YMoN$_{3}$ (space group #11); HISS+SOC; calculated electronic band gap 2.8 eV
VGa$_{3}$(100) (space group #139), 9.2 Å film; WC; calculated electronic band gap 0.0 eV
Mg$_{3}$Hf$_{2}$ZrNi$_{3}$ (space group #38); MVS; calculated electronic band gap 0.0 eV
SrMgGaGe$_{2}$(100) (space group #119), 4.3 Å film; rev-vdW-DF2; calculated electronic band gap 0.0 eV
In4GaP3As2 (space group Imm2), (100) surface, 8.3 Å film; HSE06; calculated electronic band gap 1.9 eV
LiFeSn2O6 (space group C2/c), (001) surface, 5.5 Å film; HSE06 (remark: not the ground state); calculated electronic band gap 3.2 eV
MgAgCu$_{2}$, thin (100)-oriented layer, about 10 Å thick ({110} on the underlying tetragonal axes); HSE06; calculated electronic band gap 0.0 eV
Cd$_{3}$ZnS$_{4}$(11$\bar{2}$0) (space group #160), 8.1 Å film; HSE06; calculated electronic band gap 2.8 eV
Y$_{3}$Si(010) (space group #62), 9.0 Å film; HSE06; calculated electronic band gap 0.0 eV
SrAu$_{2}$AgAl$_{2}$(10$\bar{1}$0) (space group #164), 11.5 Å film; HSE06; calculated electronic band gap 0.0 eV
SrAgCu(11$\bar{2}$0) (space group #187), 11.2 Å film; HSE06; calculated electronic band gap 0.0 eV
KRb3CdP2 (space group R3m); HSE06; calculated electronic band gap 1.3 eV
M-YTaO$_{4}$(110), 4.7 Å film; HSEsol; calculated electronic band gap 5.9 eV; vs lab value: bulk YTaO4 (C2/c): optical gap = 5.0 eV (single crystal, absorption edge from Tauc plots of polarized transmittance)
BaFeTeO$_{6}$(11$\bar{2}$0) (space group #149), 5.1 Å film; HSE06; calculated electronic band gap 3.2 eV
YSc$_{2}$AlInN$_{5}$ (space group #12); r2SCAN; calculated electronic band gap 1.5 eV
Ti2Co3Cu3 (space group Fmmm); PBEsol; calculated electronic band gap 0.0 eV